DFT results

Within r²SCAN, V3Se4 in C2/m (+2% biaxial strain in the (001) plane) is found to have a density of electronic states g(E) within roughly 0.2 eV on either side of the Fermi level of 0.748 states/eV per atom, a DOS spin polarization near E$_F$ of 23.69 % and a largest local magnetic moment (spin contribution) of 1.914 μ_B. Within GGA-PBE, Ti$_4$GeSi$_7$ in C2 (+1.2% uniaxial strain parallel to [001]) is found to have a density of electronic states g(E) within roughly 0.4 eV on either side of the Fermi level of 0.379 states/eV per atom, an energy difference ΔE with respect to the unstrained lattice of 2.303 meV per atom and a stress along the uniaxial loading direction (positive for tension) of 4.163 GPa. Within GGA-PBE, Rb$_2$ClBr in P4/mmm (under biaxial strain of -1.5% in the (001) plane) is found to have an a-axis lattice constant of 4.037 Å, a unit-cell parameter c of 8.240 Å, a theoretical density of 3.541 g/cm³, a mean distance to the closest neighbouring atom of 3.499 Å, a minimum first-shell coordination distance d$_{min}$ of Cl of 3.478 Å and a maximum first-shell bond length around chlorine of 3.478 Å. CuAl in R-3m (under biaxial strain of -1% in the (0001) plane) was studied in GGA-PBEsol, where its density of electronic states g(E) within roughly 0.2 eV on either side of the Fermi level equals 0.323 states/eV per atom, its mean carrier speed at the Fermi energy equals 9.132 10⁵ m/s, its energy difference ΔE with respect to the unstrained lattice equals 2.164 meV per atom and its mean in-plane stress σ$_∥$ (positive = tensile) equals -2.587 GPa. Within PET-MAD-S 1.6 (machine-learned potential), WTiBi$_2$O$_8$ in C2 (remark: without LO-TO splitting) is found to have a highest optical phonon frequency at Γ of 786 cm-1. When unstrained Co9S8 (Fm-3m) is measured, the band gap is 0 eV (metallic, no gap). Within LDA, Co$_9$S$_8$ in Fm-3m (under biaxial strain of -0.75% in the (110) plane) is found to have a calculated energy gap of 0.00 eV. W$_5$Nb$_2$ in C2/m (under biaxial strain of -0.5% in the (010) plane) was studied in GGA-PBEsol, where its a-axis lattice constant equals 9.498 Å, its unit-cell edge length b equals 4.523 Å, its unit-cell parameter c equals 5.254 Å, its theoretical density equals 16.34 g/cm³, its mean distance to the closest neighbouring atom equals 2.733 Å and its minimum first-shell coordination distance d$_{min}$ of Nb equals 2.743 Å. As measured, unstrained SiO2 (P42/mnm) has an optical gap of 8.75 eV (single crystal, 290 K, optical absorption threshold). Within PBE0@PBE, SiO$_2$ in P6$_2$22 (under uniaxial strain of +1% in the [0001] direction, other dimensions fixed) is found to have a calculated minimum direct band gap of 8.257 eV. Within PW91, WZnF$_6$ in R-3 is found to have a density of electronic states g(E) within roughly 0.2 eV on either side of the Fermi level of 1.721 states/eV per atom. As measured, TaBiBa2O6 (R-3) has a band gap of 3.2 eV (film, 40 nm, optical absorption). Within B3LYP+D3(BJ)-ATM, TaBiBa$_2$O$_6$ in R-3 (under biaxial strain of +0.8% in the (0001) plane) is found to have a calculated minimum direct band gap of 4.026 eV. Within HSE03, BiSb$_3$SeTe$_5$ in Cm (under biaxial strain of -3% in the (001) plane) is found to have a calculated energy gap of 0.40 eV. SnMn$_2$S$_4$ in Cmmm (under biaxial strain of -1.2% in the (001) plane) was studied in GGA-PBEsol, where its maximum first-shell bond length around sulfur equals 2.557 Å and its ε$_{zz}$ (z normal to the (001) plane) equals 0.652 %. Within r²SCAN, Pd$_2$Pt$_2$GeSi$_3$ in Pm (shear strain of +4.5% between the [100] and [010] directions) is found to have a density of electronic states g(E) within roughly 0.2 eV on either side of the Fermi level of 0.244 states/eV per atom, an energy difference ΔE with respect to the unstrained lattice of 6.865 meV per atom and a shear stress σ$_s$ of 3.185 GPa. Within GGA-PBE, HfC in P6$_3$mc (under biaxial strain of -1% in the (0001) plane) is found to have a minimum optical phonon frequency ω$_{min}$ at the Γ point (imaginary modes negative) of 66.80 cm-1. Within r²SCAN, Hf$_4$Co$_4$Ge$_7$ in I4/mmm (under biaxial strain of +1% in the (001) plane) (remark: doubtful: the average over energy may be far from the value at the Fermi level itself, and can even change the other way) is found to have a density of electronic states g(E) within roughly 0.4 eV on either side of the Fermi level of 0.518 states/eV per atom. PbTiBa$_2$O$_6$ in Amm2 (-4.5% uniaxial strain parallel to [100]) was studied in GGA-PBEsol, where its a-axis lattice constant equals 7.753 Å, its unit-cell edge length b equals 6.026 Å, its unit-cell parameter c equals 6.125 Å, its theoretical density equals 7.263 g/cm³, its mean distance to the closest neighbouring atom equals 2.095 Å and its minimum first-shell coordination distance d$_{min}$ of Ti equals 1.808 Å. Within PET-OMat-S (machine-learned potential), AlAg$_5$La$_2$ in R-3m (remark: without LO-TO splitting) is found to have a highest optical phonon frequency at Γ of 186 cm-1. Within HSE06@PBE, cubic SrZrO3 in Pm-3m is found to have a calculated minimum direct band gap of 5.540 eV. Within GGA-PBEsol, W$_3$Nb$_2$ in Fmmm (under biaxial strain of +1.5% in the (001) plane) is found to have a calculated energy gap of 0.00 eV. Within HSE, CrLiS$_2$ in C2/m (under biaxial strain of +1.6% in the (001) plane) is found to have a magnetic moment per atom of 0.00 Bohr magnetons per atom. In the lab, MgS (Fm-3m) shows a bulk modulus of 78.9 GPa (powder, high-pressure equation of state). B4 MgS was studied in GGA-PBE, where its compression modulus equals 55 GPa. Experimentally, Al0.5In0.5P (alloy, F-43m) has a smallest direct gap of 2.61 eV (film, 6e+17 carriers per cm³, p-type cladding layer in laser structure, photoreflectance). Within HSE06@PBE, InAlP2 in P3m1 is found to have a calculated minimum direct band gap of 2.422 eV. When BaSi2O5 (Pnma) is measured, the volume is 15.05 Å³/atom (diffraction). Within SevenNet-0+D3(BJ) (machine-learned potential), BaSi$_2$O$_5$ in C2/m is found to have a cell volume per atom of 11.3 Å³ per atom. Ga3PAs2 in P63mc was studied in LDA, where its calculated minimum direct band gap equals 0.747 eV.